Computed values

Q: What does r²SCAN give for a silicon substitutional on germanium (Si_Ge) in trigonal Pd6Ge2As (P31m, No. 157) (on 1 of 12 sublattice sites)?
A: The N(E) within ~0.4 eV of EF is 0.249 states/eV per atom.

Q: What does HSE06 give for a mercury substitutional on cadmium (Hg_Cd) (site 2 of 2) in monoclinic ordered Cd0.4Zn0.6S (Cm, No. 8) (on 1 of 6 sublattice sites)?
A: The calculated largest energy gap near the Fermi level is 2.473 eV and the calculated E_gap (HOMO-LUMO) is 2.473 eV.

Task: estimate the r²SCAN result for a niobium substitutional on tellurium (Nb_Te) (site 1 of 2) in a sheet of Te2As2S (on 1 of 12 sublattice sites) (remark: doubtful).
Answer: calculated E_gap (HOMO-LUMO) 0.000 eV

Task: estimate the r²SCAN+rVV10 result for hexagonal Ca3IrAl3Si2(10-10) (P-62m, No. 189) (5.9 Å slab).
Answer: surface energy per unit area 1.37 J m⁻²

Measurements on bulk CdSiP2 (chalcopyrite, I-42d) find a smallest direct gap of 2.71 eV (90 K, thermoreflectance).
Q: What does HISS+SOC give for chalcopyrite cadmium silicon phosphide(110) (14.0 Å slab)?
A: The calculated direct gap Eg,dir is 2.161 eV.

Q: What does r²SCAN give for Nb2Cr3C2 (C2/m)?
A: The volume per atom is 11.0 Å3/atom.

Task: estimate the DD-r²SCANH result for a phosphorus substitutional on selenium (P_Se) (6-fold site) in monoclinic CsGaSe2 (C2, No. 5) (on 1 of 16 sublattice sites) (remark: doubtful).
Answer: calculated largest energy gap near the Fermi level 2.757 eV

Q: What does r²SCAN+SOC give for a phosphorus substitutional on arsenic (P_As) (site 3 of 3) in orthorhombic Ca2NbNi3As4 (C222, No. 21) (on 1 of 12 sublattice sites) (remark: doubtful: it includes the strain energy of another functional's geometry)?
A: The substitutional energy is -0.40 eV.

Task: estimate the PBEsol result for neutral tantalum on the platinum site (Ta_Pt) (site 1 of 4) in tetragonal Ta2Pt9Ni (P4/mmm, No. 123) (simulation box of 24 atoms).
Answer: N(E) within ~0.4 eV of EF 0.600 states/eV per atom, total spin moment ms of the cell 0.000 Bohr magnetons and max. atomic spin moment ms 0.000 Bohr magnetons

Experimentally, NaCrSi2O6 (C2/c) has an ordered moment of 2.3 μB (for Cr).
Q: What does PBEsol give for NaCrSi2O6 (C2/c)?
A: The max. atomic spin moment ms is 2.487 Bohr magnetons.

In experiments on Au3Cu (phase not stated), the formation enthalpy is -16.1 kJ/mol, or -0.0417 eV/atom (298 K).
Task: estimate the HSE06 result for Au3Cu (R-3m) (remark: doubtful: it includes the strain energy of another functional's geometry).
Answer: heat of formation -0.02 eV/atom

Q: What does r²SCAN+D3(BJ) give for a sheet of TiSn2Se6 (C2/m) (1 layer)?
A: The energy of cleavage is 0.31 J m⁻².

Task: estimate the HSE06 result for monoclinic CdGa2SnO6(001) (C2/c, No. 15) (8.3 Å slab).
Answer: calculated direct gap Eg,dir 2.421 eV

Q: What does PET-OMat-S (machine-learned potential) give for tetragonal CoPdSi(100) (P4/nmm, No. 129) (10.5 Å slab)?
A: The surface energy per unit area is 1.83 J m⁻².

Q: What does PBEsol give for an antimony substitutional on tin (Sb_Sn) (site 1 of 4) in monoclinic ordered Sn0.8Ge0.2S0.8Se0.2 (Cm, No. 8) (on 1 of 12 sublattice sites) (remark: doubtful)?
A: The substitutional energy is 0.91 eV.

Q: What does LDA give for tetragonal Au8Ag(110) (I4/mmm, No. 139) (12.2 Å slab)?
A: The E_vac − EF is 5.22 eV.